Computed values

Experimentally, unstrained CuInS2 (I-42d) has a volume of 21.22 Å³/atom (diffraction). B3LYP gives chalcopyrite CuInS2 (I-42d) (-3% biaxial strain in the (100) plane) a volume per atom of 22.1 Å³/atom. PBEsol gives ordered In0.2Ga0.4Al0.4As (Imm2, No. 44) a volume per atom of 23.8 Å³/atom. MACE-MPA-0 (machine-learned potential) predicts that ZnNiAs (F-43m, No. 216) has a Voigt–Reuss–Hill shear modulus of 29.20 GPa, a Hill-averaged Young's modulus of 80.42 GPa, an elastic constant C11 of 138.1 GPa, an elastic constant C12 of 94.21 GPa, an elastic constant C44 of 35.38 GPa and a Poisson's ratio (Voigt–Reuss–Hill average) of 0.377. r2SCAN+SOC gives SnAlMg4 (P4/mmm, No. 123) a DOS within ~0.2 eV of EF of 0.332 states/eV per atom. r2SCAN predicts that RuTiLiP (F-43m, No. 216) has a conduction-band effective mass of 0.66 mₑ. OFR2 predicts that Al3Ag (Pmmn, No. 59) has a DOS within ~0.2 eV of EF of 0.285 states/eV per atom. PET-OMAD-S (machine-learned potential) predicts that ordered GaP0.6As0.4 (I-4m2, No. 119) has an elastic constant C44 of 55.12 GPa, a Poisson's ratio (Voigt–Reuss–Hill average) of 0.258, a HV (empirical estimate) of 6.307 GPa, a vL (polycrystal) of 5.246 km s⁻¹, a polycrystalline transverse sound velocity of 2.996 km s⁻¹ and a ΘD (elastic) of 358.7 K. HSE06 gives Pt3Ir6ZrHf2 (C2/m, No. 12) (-0.75% (001) biaxial strain) a calculated energy gap of 0.00 eV.